r2SCAN+rVV10 gives NiP2Se7 (C2/m) a volume of 24.8 Å3/atom.

In experiments on CsSi (P-43n), the volume is 38.53 Å³/atom (293 K, diffraction). DFT-r2SCAN gives CsSi (#218) a volume of 39.4 Å3/atom.

DFT-r2SCAN predicts that MnFe₂CoPt₄ (#123) has a volume of 14.0 Å3/atom.

DFT-r2SCAN gives NaLiHgGe (#62) a net spin moment of 0.00 μB/atom.

r2SCAN+rVV10 gives Cs₂TlCuMn₂Te₄ (#134) a volume of 33.8 Å3/atom.

DFT-r2SCAN gives ordered Cs₀.₄K₀.₂Li₀.₄I (#12) a volume of 41.8 Å3/atom.

r2SCAN+U fit to orders gives Fe₂O(PO₄) (#15) (transition: Néel) a Weiss constant from a fit to ordered spin states of 120 K.

DFT-r2SCAN gives TiIr₂O₆ (#14) a volume of 10.6 Å3/atom.

r2SCAN+rVV10 predicts that Nb2S3 (Pnnm) has a heat of formation of -1.35 eV atom⁻¹.

r2SCAN+rVV10 predicts that Zn₄InP₅ (#6) has a heat of formation of -0.24 eV atom⁻¹.

r2SCAN+U predicts that MnIr₂O₅ (#9) has a net spin moment of 0.41 μB/atom.

DFT-r2SCAN predicts that V₂FeIr (#47) has a theoretical density of 10.95 g cm⁻³, an energy above the lowest-energy combination of other phases of 31 meV/atom, an energy of cohesion of 5.69 eV atom⁻¹ and an electronic density of states at the Fermi level N(EF) of 0.45 per eV per atom.

r2SCAN+rVV10 predicts that Ti₃Te₇ (#11) has a volume of 29.0 Å3/atom.

DFT-r2SCAN gives Cr₃Ru₁₃Si₁₆ (#146) a maximum local magnetic moment of 2.06 μ_B, a μ_0M_s of 0.17 T, an absolute spin polarisation at the Fermi level of 70 % and an energy of the lowest non-ferromagnetic order relative to the ferromagnetic state of 5 meV per magnetic atom.

DFT-r2SCAN gives ordered Sr₁.₅Ca₀.₅AlRuO₆ (#134) a maximum local magnetic moment of 1.48 μ_B, a μ_0M_s of 0.00 T and an energy of the lowest non-ferromagnetic order relative to the ferromagnetic state of -77 meV per magnetic atom.

r2SCAN+rVV10 predicts that InGeSb (#62) has a shear modulus G of 27 GPa and a modulus of elasticity in tension of 68 GPa.